Simulation summary

compound & space group & case & method & calculated band gap [eV] & experimental value \\
\hline
Pb4Sn3Se2Te5 & #160 & -1.5% biaxial strain in the (0001) plane & DFT (PBEsol) & 0.00 & - \\
RbTlAu2I4 & I222 & - & LC-ωPBE & 8.33 & - \\
Sr2CuGaO3S & #129 & - & HSE06 hybrid DFT & 2.04 & band gap = 2.43 eV (powder, diffuse reflectance) \\
NiVO4 & #12 & - & DFT (PBEsol) & 0.00 & - \\
LiGaS2 & I-42d & - & HSE06 hybrid DFT & 4.28 & LiGaS2 (orthorhombic Pna21): band gap = 4.15 eV (single crystal, optical absorption) \\
Ta4Mo2C3 & #156 & - & HISS+SOC & 0.00 & - \\
ordered In0.5Al0.5As0.5Sb0.5 & #123 & on the lattice of InGaAsSb & HSE12 & 0.00 & - \\
Cd6S2SeTe3 & #156 & +2% uniaxial strain along [0001], other dimensions held & HSE06 hybrid DFT & 0.87 & - \\
TiNbW2Al12 & Pmmm & +1.5% uniaxial strain along [100] & HSE03 & 0.00 & - \\
Ag3InAl2Se6 & I-4 & at 2 GPa & HSE06 hybrid DFT & 1.88 & - \\
PbSe2 & Pbcn & - & HSE06 hybrid DFT & 0.65 & - \\
ordered In0.6Sc0.4N & #12 & - & DFT (PBEsol) & 1.38 & - \\
CrPt6Pb & #123 & - & PBEsol+SOC & 0.00 & - \\
SnWO5 & C2 & +1% uniaxial strain along [010] & GW (G₀W₀@HSE06) & 4.37 & - \\
WPtNi2Ge2 & #99 & - & HISS & 0.00 & - \\
TaIr3Al2 & P63/mmc & - & HSE06 hybrid DFT & 0.00 & - \\
MnCoGe & #194 & -1.5% uniaxial strain along [11-20] & HSE06 hybrid DFT & 0.00 & - \\
kesterite-type CZTSe & - & - & SCAN0 & 1.51 & band gap = 1.0 eV (tetragonal) \\
NiZn3 & #139 & on the lattice of NiAu3 & DFT (PBEsol) & 0.00 & - \\
Ti2CN & C2/m & +3% uniaxial strain along [100] & DFT (PBEsol) & 0.00 & - \\
wolframite-type manganese molybdate & - & -2.25% biaxial strain in the (001) plane & SCAN & 0.41 & - \\
Pd7Al3 & #12 & -2.4% biaxial strain in the (010) plane, other dimensions held & HSE06 hybrid DFT & 0.00 & - \\
NaAu3ZrSe2S2 & #35 & on the lattice of NaAg3ZrSe2S2 & HSE06 hybrid DFT & 0.92 & - \\
Nb2BiS6 & #12 & -1% biaxial strain in the (001) plane & PBEsol+DMFT & 0.00 & - \\